DFT results

With PBEsol, we obtain for CrTiNb₂N₄ [P2/m] (on the lattice of Hf2TiCrN4) a density of states within about 0.4 eV of the Fermi level of 0.592 states/eV per atom and a largest spin moment on one atom of 2.361 μB.
When unstrained Zn17Y2 (R-3m) is measured, the volume is 16.07 Å³/atom (diffraction). Calculations on Zn₁₇Y₂ [R-3m] (-1.2% uniaxial strain along [0001]) with PET-OMat-S (machine-learned potential) yield a volume of 16.0 Å³/atom.
Calculations on Al₂Ni₃ [P4/mmm] (+0.75% biaxial strain in the (001) plane) with PBE yield a density of states within about 0.2 eV of the Fermi level of 0.672 states/eV per atom and a spin polarisation near the Fermi level of -11.23 %.
With revPBE, we obtain for CdTiH3F3 [Pmmm] a net magnetic moment of 0.05 μB/atom.
With LDA, we obtain for CrBr₂ [P-3m1] a density of states within about 0.2 eV of the Fermi level of 1.248 states/eV per atom, a mean Fermi velocity of 1.391 10⁵ m/s, a spin polarisation near the Fermi level of 100 % and a largest spin moment on one atom of 4.061 μB.
When K3Sb (P63/mmc) is measured, the band gap is 1.1 eV (α). Calculations on hexagonal K₃Sb with PBE0@PBE yield a computed band gap of 1.63 eV.
Calculations on NbTaCN [P3m1] (on the lattice of TaMoCN) with WC yield a density of states within about 0.4 eV of the Fermi level of 0.471 states/eV per atom.
Calculations on ZnCdCl₂Br₂ [Cm] (+2% biaxial strain in the (100) plane) with HSE06@PBE yield a computed smallest direct gap of 4.325 eV.
Calculations on Zn₅CaO₆ [P31m] with PBE yield a mean electron effective mass of 0.21 m_e.
With PBE, we obtain for Sr3Zr2PbO9 [P4/mmm] a formation energy of -2.72 eV/atom.
With PBE, we obtain for Cr₂NiSe₄ [Fd-3m] (remark: doubtful) a formation energy of -0.45 eV/atom.
In experiments on unstrained TiO2 (anatase, I41/amd), the hole mass is 0.8 m_e (298 K). Calculations on TiO₂(B) [C2/m] (-3% uniaxial strain along [010]) with r²SCAN (remark: doubtful) yield a hole mass (harmonic mean over directions) of 3.004 m_e.
Calculations on κ-carbide AlFe₃C with PBEsol (remark: doubtful) yield a bulk modulus of 170 GPa.
Experiment gives unstrained HfO2 (phase not stated) a density of 10.2 g/cm³. Calculations on HfO₂ [Pca2₁] (+3% biaxial strain in the (001) plane) with PBEsol yield a lattice constant a of 5.361 Å, a lattice constant b of 5.148 Å, a lattice constant c of 4.938 Å, a density of 10.26 g/cm³, a mean distance to the nearest neighbour of 2.070 Å and a shortest distance from Hf to its first shell of neighbours of 2.050 Å.
Calculations on HLuO₂ [Pa-3] with LAK yield a volume of 10.3 Å³/atom.
Calculations on zinc-blende HfC [F-43m] with MS2 yield a volume of 15.6 Å³/atom.
Calculations on Zn₃Mg₄O₇ [Cm] (+3% uniaxial strain along [001], other dimensions held) with LDA (remark: doubtful) yield a hole mass (harmonic mean over directions) of 1.087 m_e.
Calculations on ZrPbCSe [R3m] with rev-vdW-DF2 yield a density of 6.940 g/cm³, a mean distance to the nearest neighbour of 2.432 Å, a lattice constant a of 3.732 Å, a lattice constant c of 23.17 Å and a mean distance from the Zr site to its 3 nearest neighbours of 2.217 Å.
With PBEsol, we obtain for Ti₃HfSi₄ [Pmm2] a formation energy of -0.59 eV/atom.
In experiments on unstrained SnSr2O4 (Cmce), the optical gap is 4.6 eV (roughly, at an unstated temperature, by optical absorption). With HSE06@PBE, we obtain for K2NiF4-type SnSr₂O₄ [I4/mmm] (+1.2% biaxial strain in the (100) plane) a computed smallest direct gap of 4.708 eV.
In experiments on Ga0.75Al0.25As (alloy, F-43m), the band gap is 1.81 eV (film, 300 K, direct, reflectivity). Calculations on AlGa₃As₄ [Pm] (-1% biaxial strain in the (001) plane) with HSE06@PBE yield a computed smallest direct gap of 1.492 eV.
With PBE, we obtain for a 2D sheet of Sb₂Se₂Te (+2.25% uniaxial strain in its plane, at right angles to a shortest lattice vector, other dimensions held) an ionization energy of 5.56 eV.
Calculations on a sheet of MgSn2O3 (+2% uniaxial strain along a shortest lattice vector) with LDA yield an ionization energy of 5.12 eV.
As measured, unstrained Bi2Pt (trigonal layered, P31m) has a band gap of 0 eV (metallic, no gap). With PBE, we obtain for trigonal Bi₂Pt [P31m] (-2% biaxial strain in the (0001) plane) a computed band gap of 0.00 eV.